| compound | symmetry | system | experiment | method | remark | result |
|---|---|---|---|---|---|---|
| hexagonal close-packed aluminum | - | - | - | GGA-PBEsol | - | electronic DOS in a window of about ±0.4 eV centered on the Fermi energy 0.406 states/eV per atom |
| HfZr2TiO8 | P-42m | nitrogen replacing oxygen (N(O)) (3-fold site), dopant: N, 12.5% | - | HSE03 | - | computed HOMO-LUMO gap 2.489 eV; total magnetization of the cell 1 Bohr magnetons; highest spin magnetic moment among all atomic sites 0.556 Bohr magnetons |
| NiAl4 | R-3m | (10-11)-oriented surface, slab thickness = 7.3 Å | - | GGA-PBE | - | specific surface energy 1.03 J m-2 |
| Nb3Ga2 | P4/mbm | (100)-oriented surface, slab thickness = 3.5 Å | - | PET-OMat-S (machine-learned potential) | - | specific surface energy 2.29 J m-2 |
| HfTaSi2 | P4/mmm | neutral Hf vacancy, 32-atom cell | - | r²SCAN | - | average nearest-neighbor outward relaxation at the defect site -0.147 Å; largest displacement of a host atom 0.149 Å |
| AlB2-type magnesium diboride | - | - | - | GGA-PBE | - | electronic DOS in a window of about ±0.4 eV centered on the Fermi energy 0.217 states/eV per atom |
| ZrSn2S5Se | P3m1 | arsenic replacing selenium (As(Se)), 1 out of 4 | - | LDA | doubtful: the moment doesn't fit the electron count, so bands are partly filled on this k-mesh | total magnetization of the cell 0.778 Bohr magnetons; highest spin magnetic moment among all atomic sites 0.324 Bohr magnetons |
| Si (silicon) | C2/m | - | Si (Fd-3m): volume 20.02 Å³/atom (298 K, diffraction) | MACE-MPA-0 (machine-learned potential) | - | atomic volume 21.2 Å³ per atom |